1. Al3Ga2K2F13 (C2/m): HSE calculated bandgap 3.46 eV
2. RhK3Cl6 (P2_1/c): r²SCAN+rVV10 E_f -1.75 eV atom⁻¹
3. Pd3Sb (Fm-3m): PBEsol, harmonic lowest zone-centre optic phonon wavenumber calculated with PBEsol (negative when imaginary) 131 cm-1, PBEsol maximum zone-center phonon frequency without the nonanalytic term 186 cm-1, minimum phonon wavenumber over wave vectors that double the unit cell (DFT-PBEsol, negative when imaginary) -49 cm-1, PBEsol minimum phonon frequency ω_min (negative if imaginary, otherwise set to 0) -49 cm-1, highest phonon frequency calculated with PBEsol 197 cm-1
4. InPS4 (I-4): r²SCAN mean atomic volume 24.9 Å³/atom; vs lab value: volume 23.87 Å³/atom (diffraction)
5. Mg2ScO2N (I4/mmm): r²SCAN smallest principal value of the conduction-band effective mass tensor 0.20 m_0, electron effective mass for density of states calculations 1.03 m_0, energy separation to the next conduction band at the CBM 3.36 eV, smallest vertical gap to the next band up among states near the conduction band edge 2.02 eV, magnitude of the exchange splitting of the conduction band edge 0.00 eV, hole effective mass in the lightest direction 0.25 m_0
6. magnesium dioxide (MgO2) (Pnnm): r²SCAN+rVV10 calculated min. direct gap 4.16 eV; vs lab value: MgO2 (Pa-3): optical gap 4.41 eV (nanostructure, UV-Vis absorption)
7. TaNBr (Pmmn): r²SCAN+rVV10, from the optical spectrum Drude plasma energy ħω_p 3.82 eV
8. SnBeF4 (C2): r²SCAN magnetic moment per atom 0.00 μB/atom
9. CaLaO4B (Pnma): r²SCAN magnetic moment per atom 0.00 μB/atom
10. lead monoxide (PbO) (P4/nmm): r²SCAN magnetic moment per atom 0.00 μB/atom
11. PtYCaSi3 (Imm2): r²SCAN mean atomic volume 19.7 Å³/atom
12. HgBiAgS3 (Cc): r²SCAN+rVV10 mean atomic volume 23.0 Å³/atom
13. anti-K2NiF4-type Ca4Sb2O: r²SCAN, of the electrons alone, at long wavelengths birefringence δ 0.104, refraction index 2.777
14. proustite (silver orthothioarsenite): r²SCAN magnetic moment per atom 0.00 μB/atom
15. SnHgSr2 (Fm-3m): PBE with spin-orbit coupling inversion energy at the PBE level (positive for normal, negative for inverted ordering) -0.04 eV
16. TaKN2 (I-42d), temperature: 300, bands: hse06, carriers: holes, doping: 19: strained cells' levels (r²SCAN, without spin-orbit coupling) hole deformation potential 3.1 eV
17. Sn2TlHg2Dy3 (Cmcm): a learned potential, Reuss's bound at 300 K, on a structure that the potential relaxed and DFT didn't Reuss bulk modulus at 300 K from a machine-learning interatomic potential 63.8 GPa
18. Cs6Tl4Ca5Cl20 (Imm2): r²SCAN+rVV10 magnetic moment per atom 0.00 μB/atom
19. HfCuSiP (P4/nmm), wavelength: 633, thickness: 10: r²SCAN CIELAB chroma 4, solar absorption efficiency of a flat surface 49 %, visible light transmittance of a film 10 nm thick 24 %, spectral bandwidth of optical hyperbolicity 0.00 eV, reflectance difference between polarizations at 633 nm 5 points
20. Al2SrGeO6 (Cmcm), temperature: 300: Boltzmann equation in PET-MAD, on a structure that the potential relaxed and DFT didn't proportion of lattice thermal conductivity due to interband phonon tunnelling at 300 K (Boltzmann transport, machine-learned interatomic potential) 3 %, Γ_4ph/Γ_total of heat-carrying modes (300 K, BTE, ML potential) 3 %, phonon mean free path at which the normalized cumulative κL reaches 0.5 (BTE with an MLFF, T = 300 K) 30.4 nm
21. SnCd3Rh4 (Im-3m): r²SCAN magnetic moment per atom 0.00 μB/atom
22. Mo2HgLaO8 (P-1): r²SCAN magnetic moment per atom 0.00 μB/atom
23. YSbBr6 (C2): HSE06+D3 calculated bandgap 3.74 eV
24. CsTl3I4 (Cmmm): r²SCAN+rVV10 magnetic moment per atom 0.00 μB/atom
25. Na4CaSb2 (R-3m): r²SCAN+rVV10 (remark: without LO-TO splitting) highest-frequency Γ mode without LO–TO splitting 224 cm-1
26. In13Ni4Y3 (Pm-3n): r²SCAN volumetric mass density 7.73 g/cm3, formation energy with respect to competing phases 19 meV/atom, cohesive energy 3.50 eV atom⁻¹, density of states at the Fermi energy 0.36 per eV per atom
27. AlLiRbCsH6 (F-43m): r²SCAN+rVV10 mean atomic volume 13.9 Å³/atom
28. BiCl2F (P2_1/m): r²SCAN, of the electrons alone, at long wavelengths birefringence δ 0.280, refraction index 2.147
29. TaO(PO4) (P4/n): r²SCAN volumetric mass density 5.84 g/cm3, formation energy with respect to competing phases 20 meV/atom, cohesive energy 6.44 eV atom⁻¹
30. TlNa3GeO4 (P2_12_12_1): DFT-LDA E_f -1.66 eV atom⁻¹
31. ZnScSi (P6_3/mmc): GGA-PBE magnetic moment per atom 0.00 μB/atom
32. MnSbS2Br (C2/m): HSE calculated bandgap 2.26 eV